PBEsol+SOC run on cubic MnNiSn (F-43m, cubic) finished: calculated electronic band gap = 0.0 eV
HSE06 run on tetragonal ordered In0.5Sc0.5BN2 (I-42m, tetragonal) finished: calculated electronic band gap = 3.3 eV
HSE06 run on hexagonal lead cyanamide (P63/mmc, hexagonal) finished: calculated electronic band gap = 1.4 eV
PBEsol+DMFT run on trigonal FePtSe (P-3m1, trigonal) finished: calculated electronic band gap = 0.0 eV
GW (G₀W₀@r2SCAN) run on orthorhombic copper aluminum ditelluride (Pmm2, orthorhombic) finished: calculated electronic band gap = 1.5 eV [measured: CuAlTe2 (chalcopyrite, I-42d): band gap 2.06 eV (300 K)]
r2SCANh run on monoclinic Mg2Se4SnZn (C2/m, monoclinic) finished: calculated electronic band gap = 0.6 eV
LDA run on tetragonal AlNTa (P4/nmm, tetragonal) finished: calculated electronic band gap = 0.0 eV
GW (G₀W₀@HSE06) run on hexagonal RbScTe2 (P63/mmc, hexagonal) finished: calculated electronic band gap = 2.1 eV
HSE06 run on Ti2SSe3 (Cm) finished: calculated electronic band gap = 0.4 eV
r2SCAN+D3(BJ) run on triclinic C6H8B2O4 (P-1, triclinic), biaxially strained by +2.4% in the (010) plane, cell otherwise fixed finished: calculated electronic band gap = 3.5 eV
HSE06 run on tetragonal Cu12NbTi2 (I4/m, tetragonal), external pressure of 5 GPa finished: calculated electronic band gap = 0.0 eV
PBEsol+SOC run on tetragonal MoNbO5 (P4/nmm, tetragonal) finished: calculated electronic band gap = 0.0 eV
HSE06 run on GaAl4BAs6 (P3m1) finished: calculated electronic band gap = 0.9 eV
optB88-vdW run on orthorhombic tin monosulfide (Imm2, orthorhombic) finished: calculated electronic band gap = 0.0 eV [measured: SnS (orthorhombic (GeS-type, Pnma)): band gap 1.16 eV (single crystal, 20 K, x-polarised optical absorption)]
r2SCAN+rVV10+SOC run on C10H14O4Pt (P-1) finished: calculated electronic band gap = 2.5 eV
SOGGA run on cubic Fe12NiPd3 (Pm-3m, cubic) finished: calculated electronic band gap = 0.0 eV